{"formula": "CoIn2", "sg": "Fddd", "case": "+0.75% [001] uniaxial strain", "xc": "HISS", "calculated electronic band gap [eV]": 0.00}
{"formula": "BaTiSe3", "sg": "P63/mmc", "xc": "rMS-RPBEl", "calculated electronic band gap [eV]": 0.00, "expt.": "band gap 0.2 eV (polarised FTIR transmission)"}